DFT results

Q: What does PBEsol give for SrHfCO (space group P3m1)?
A: The density is 6.683 g/cm^3, the average nearest-neighbor distance is 2.131 Å, the unit cell dimension a is 3.743 Å, the c-axis lattice parameter is 6.022 Å and the mean Hf-site bond distance (CN = 4) is 2.155 Å.

Task: estimate the PBEsol result for Fe<sub>3</sub>PtNi<sub>4</sub> (space group P4/mmm).
Answer: volume 11.4 Å³ per atom

Task: estimate the rigid-ion Morse (force field) result for ZnGe<sub>2</sub>O<sub>5</sub> (space group Cmcm).
Answer: volume 10.6 Å³ per atom

Q: What does PBE+D3 give for Ca<sub>5</sub>OTe<sub>4</sub> (space group I4/mmm)?
A: The volume is 29.0 Å³ per atom.

Task: estimate the PBEsol result for cadmium sulphide (CdS) (space group P6<sub>3</sub>mc).
Answer: computed bandgap energy 0.98 eV
When CdS (phase not stated) is measured, the band gap is 2.4 eV (direct, bulk).

Q: What does BLYP give for double perovskite barium indium niobate?
A: The volume is 15.2 Å³ per atom.

Task: estimate the PBEsol result for Sr2ZrSnO6 (space group Pmm2).
Answer: volume 13.8 Å³ per atom

Q: What does PBEsol give for Hf6AlBSb (space group P-6)?
A: The E<sub>f</sub> is -0.47 eV/atom.

Task: estimate the MACE-MPA-0 (machine-learned potential) result for rutile-type cobalt fluoride (remark: not the ground state).
Answer: volume 12.4 Å³ per atom
As measured, it has a volume of 11.68 Å³/atom (diffraction).

Q: What does SevenNet-0 (machine-learned potential) give for InGaTe<sub>3</sub> (space group P6<sub>3</sub>/mmc)?
A: The volume is 33.0 Å³ per atom.

Task: estimate the LDA result for Ti2Si3C5 (space group P3m1) (remark: doubtful).
Answer: average electron effective mass 0.91 m₀

Q: What does r2SCAN give for In4P3As (space group I-42m)?
A: The transverse sound velocity v<sub>t</sub> of the polycrystalline aggregate is 2.594 km s⁻¹ and the θ<sub>D</sub> from elastic constants is 289.1 K.